Computed values

Crystal  Symmetry  Case  Theory  Remark  Result  experimental value
Sc2Se3  R-3c  -  DD-r2SCANH+SOC  -  calculated minimum direct band gap 2.095 eV  Sc2Se3 (Fddd): band gap = 2.13 eV
Ba2SrAs2  P-3m1  -  DD-RSH-CAM  -  calculated minimum direct band gap 1.318 eV  -
Zn6S3Se2Te  P3m1  +1.5% biaxial strain in the (0001) plane, other dimensions held  HSE06  -  calculated minimum direct band gap 1.255 eV; E(ε) − E(0) 4.618 meV/atom; average in-plane normal stress (+ tensile, − compressive) 2.123 GPa  -
Cs2Pd2PtSe4  Fmmm  -  rev-vdW-DF2  -  calculated minimum direct band gap 1.138 eV  -
Sr2BeP2  Cmc21  -  HSE12s  doubtful  calculated minimum direct band gap 1.256 eV  -
zinc selenide  P3m1  on the lattice of ZnS  PBEsol  -  calculated minimum direct band gap 1.883 eV  unstrained ZnSe (F-43m): band gap = 2.6 eV (0 K)
WMoSe3Te  P3m1  -  rVV10  -  calculated minimum direct band gap 0.664 eV  -
Cu2SiSe3  Imm2  on the lattice of Cu2SiS3  HSE06  -  calculated minimum direct band gap 0.756 eV  -
CsCdYF6  P312  -  BEEF-vdW  -  calculated minimum direct band gap 5.071 eV  -
silicon phosphide  R-3m  at 3 GPa  HSE06+D3(BJ)  doubtful: the gap is so narrow that the bands may be crossed or inverted  calculated minimum direct band gap 2.381 eV  SiP (Cmc21) at ambient pressure: band gap = 1.71 eV
ordered In0.25Ga0.75Te0.5S0.5  P3m1  -  HSE12s  -  calculated minimum direct band gap 0.653 eV  -
rhombohedral bismuth ferrite  R3c  -1.5% uniaxial strain along [0001], other dimensions held  HSE06  -  calculated minimum direct band gap 3.480 eV; max. atomic spin moment m_s 4.063 μB  BiFeO3 (R3c): ordered moment = 3.9 μB (for Fe, give or take 0.2, including the spin that spreads onto neighbouring oxygen, at 5 K, by inelastic neutron scattering, on a single crystal)
ordered Cd0.5Mg0.5S0.25Se0.75  Amm2  -  HSE06  -  calculated minimum direct band gap 2.494 eV  -
Ag3NbSe2Te2  Cmm2  -  PBEsol  -  calculated minimum direct band gap 1.522 eV  -
ordered Mg0.2Cd0.4Hg0.4Se  I-4m2  -3.6% uniaxial strain along [110], other dimensions held  r2SCAN  -  calculated minimum direct band gap 0.502 eV  -
ordered Hg0.25Cd0.75Se0.5Te0.5  Amm2  -  RS-DDH  -  calculated minimum direct band gap 0.775 eV  -
InGa6P7  R3m  -2% biaxial strain in the (0001) plane  r2SCAN  -  calculated minimum direct band gap 1.714 eV  -
ordered In0.25Al0.75N  Pmm2  -  HISS  -  calculated minimum direct band gap 4.090 eV  -
zirconium molybdate  C2/c  -2.4% uniaxial strain along [010], other dimensions held  B1WC  -  calculated minimum direct band gap 4.389 eV  -
Cu2AlBSe4  I-4  +1.5% uniaxial strain along [001]  PBEsol  -  calculated minimum direct band gap 1.358 eV  -
Ca2CdZn3Se6  P3m1  -  PBEsol  -  calculated minimum direct band gap 1.171 eV  -
ordered In0.25Al0.75As  P3m1  -  HSE06  -  calculated minimum direct band gap 1.833 eV  -
SnAlF5  Immm  -  PBEsol  -  calculated minimum direct band gap 4.226 eV  -
wurtzite BeO  P63mc  -  DD-RSH-CAM  -  calculated minimum direct band gap 11.93 eV  band gap = 10.5 eV (wurtzite, approximate value)